{"compound": "MgFePt6", "space_group": "Fm-3m", "system": "(331) surface", "method": "r2SCAN", "surface energy [J/m2]": 2.11}
{"compound": "V₂Mn₄Al₃(112̄0) slab", "space_group": "P3̄m1", "method": "r2SCAN", "surface energy [J/m2]": 1.81}
{"compound": "Ca₂ZrO₄", "space_group": "Pbam", "method": "r2SCAN", "density [g/cm³]": 4.22, "energy above competing phases [meV/atom]": -7, "cohesive energy [eV/atom]": 6.53}
{"compound": "Fe₃SnGe₂", "space_group": "P6/mmm", "method": "r2SCAN", "largest atomic moment [μB]": 2.42, "magnetisation [T]": 0.00, "size of the spin polarisation at Fermi level [%]": 0.00, "lead of parallel spins over the best other order [meV per magnetic atom]": -14}
{"compound": "Na₃Sr₃GaAs₄", "space_group": "P6₃mc", "method": "r2SCAN", "density [g/cm³]": 3.86, "energy above competing phases [meV/atom]": -22, "cohesive energy [eV/atom]": 3.09}
{"compound": "BiInTe", "space_group": "Pnma", "method": "r2SCAN+rVV10", "density [g/cm³]": 7.23, "energy above competing phases [meV/atom]": -13, "cohesive energy [eV/atom]": 2.87}
{"compound": "CsLi₂(OH)₃(0 1 0) slab", "space_group": "Cmcm", "method": "r2SCAN", "ionization energy [eV]": 4.36}
{"compound": "CuZn₂GaTe₄", "space_group": "I4̄2m", "method": "HSE06", "theoretical band gap [eV]": 1.77}
{"compound": "Sr₂YCu₂GaO₇", "space_group": "Ima2", "method": "r2SCAN", "shear modulus [GPa]": 64, "Young's modulus [GPa]": 164}
{"compound": "Cs₂V₅O₁₃", "space_group": "I4mm", "method": "derived from the RPA on the spins' coupling (on r2SCAN+U's orbitals)", "remark": "too small to rank the orders", "lead of the best antiparallel order over parallel spins by the RPA [meV per magnetic atom]": 4}
{"compound": "Zn5TeSe4", "space_group": "I-4m2", "method": "HSE06+D3", "net moment [μB/atom]": 0.00}
{"compound": "aluminate sodalite Ca₄Al₆O₁₂S(1 1 0) slab", "method": "r2SCAN", "surface energy [J/m2]": 1.38}
{"compound": "ZnSe", "method": "r2SCAN+rVV10", "shear modulus [GPa]": 30, "Young's modulus [GPa]": 78, "experimental value": "shear modulus 29.1 GPa, Young's modulus 69 GPa"}
{"compound": "Sc4Ag2O", "space_group": "I4/mmm", "system": "no spin", "method": "r2SCAN", "energy of formation [eV/atom]": -0.98}
{"compound": "Al2AsP", "space_group": "P-4m2", "method": "AFQMC on cohesion (with the RPA's size correction)", "cohesive energy by AFQMC [eV per atom]": 4.09, "share of the cohesive energy that comes from correlation [%]": 39}
{"compound": "rhombohedral Cr₂S₃", "method": "r2SCAN", "energy of formation [eV/atom]": -1.04, "experimental value": "Cr2S3 (phase not stated): formation enthalpy -110 kcal/mol (298 K)"}